Calculated properties

formula, symmetry, case, method, remark, result, experiment
geikielite (MgTiO3), R-3, +2% biaxial strain in the (11-20) plane, PET-OMat-S+D3(BJ) (machine-learned potential), -, volume per atom 10.6 Å³/atom, unstrained MgTiO3 (R-3): volume = 10.26 Å³/atom (diffraction)
AlPOTeSe2, "P1, no. 1", -, DFT-r2SCAN, -, computed smallest valence-to-conduction band gap at the same k-point 1.727 eV, -
Cu2ZnGeTeS3, Cm, -, DFT-r2SCAN, -, volume per atom 20.5 Å³/atom, -
CaLa3Cd4Si4, C2/m, -, DFT-PBEsol, doubtful: the cell and its end members may not have kept one structure, excess enthalpy over a mechanical mixture of P63/mmc LaCdSi and P63/mmc CaCdSi 8.130 meV atom⁻¹, -
MgZnPbSnTe4, "P2/m, no. 10", -, BEEF-vdW, -, computed E_g 0.00 eV, -
FrAgCu2Se2, "C2/m, no. 12", -, DFT-r2SCAN, -, average nearest-neighbor distance around Se (CN = 3) 2.364 angstrom, -
LiMgH3, "R3c, no. 161", sheared by +1.5% between the [11-20] and [1-100] axes, M08-SO, -, computed smallest valence-to-conduction band gap at the same k-point 8.011 eV, -
Cu3AsSe4, "P-43m, no. 215", 0.5 GPa, DFT-r2SCAN, -, lattice constant a 5.543 angstrom; ρ 5.668 g/cm3; mean NN distance 2.388 angstrom; minimum first-shell distance around Se 2.376 angstrom; first-shell Se bond distance (max.) 2.478 angstrom; change in cell volume -0.743 %, Cu3AsSe4 (sphalerite) at ambient pressure: density = 5.61 g/cm³ (experimental)
BiSbO4, Cmc21, -, DFT-HSE06, -, computed E_g 3.72 eV, -
AgAl, "Cmme, no. 67", -, DFT-r2SCAN, -, volume per atom 16.4 Å³/atom, AgAl (R-3m): volume = 17.18 Å³/atom (diffraction)
K2BiIO6, "Fm-3m, no. 225", -, PBEsol+D3(BJ), -, computed smallest valence-to-conduction band gap at the same k-point 1.635 eV, -
Mg2SiS4, I-42m, -, DFT-PBEsol, -, volume per atom 23.0 Å³/atom, -
BaZrV2O8, P-3m1, -, DFT-r2SCAN, -, volume per atom 16.7 Å³/atom, -
RbKCu2Se2, "P-3m1, no. 164", -, DFT-PBEsol, -, volume per atom 24.5 Å³/atom, -
AgAlGeSe3S, "P1, no. 1", -, DFT-HSE06, -, heat of formation -0.60 eV/atom, -
NaCaIrH6, F-43m, -, DFT-r2SCAN, -, ε_s 8.2, -